Simulation summary

Q: What does r2SCAN+rVV10 give for orthorhombic ZnGeN<sub>2</sub> in Pna2<sub>1</sub>, #33?
A: The magnetic moment is 0.00 μB/atom.

Q: What does r2SCAN give for a (20-1)-oriented RbZr<sub>5</sub>S<sub>8</sub> surface in C2/m, #12?
A: The surface energy σ is 0.36 J/m^2.

Q: What does HSE06 give for Cu<sub>2</sub>ZnSiTeS<sub>3</sub> in Cm, #8?
A: The computed minimum direct band gap is 1.93 eV, the D<sub>calc</sub> is 4.56 g cm⁻³ and the energy above the convex hull of competing phases is 46 meV/atom.

Q: What does HSE06 give for Sr<sub>2</sub>ScSbO<sub>6</sub> in P2<sub>1</sub>/c, #14?
A: The computed minimum direct band gap is 5.71 eV.

Task: estimate the r2SCAN result for Ba2HoAsO6 in Fm-3m.
Answer: volume per atom 13.7 Å3/atom

Q: What does r2SCAN give for GdPb<sub>3</sub> in Pm-3m, #221?
A: The rigidity modulus is 12 GPa and the modulus of elasticity in tension is 33 GPa.

Task: estimate the a hybrid's calculation of manganese's light (HSE06 ΔSCF on r2SCAN+U's structure, scaled to measurement) result for Sr<sub>2</sub>Ca<sub>2</sub>NF<sub>5</sub> in Immm, #71.
Answer: E<sub>em</sub>(Mn²⁺) 1.486 eV

Task: estimate the r2SCAN result for YCuTe<sub>2</sub> in P2/m, #10.
Answer: rigidity modulus 22 GPa and modulus of elasticity in tension 57 GPa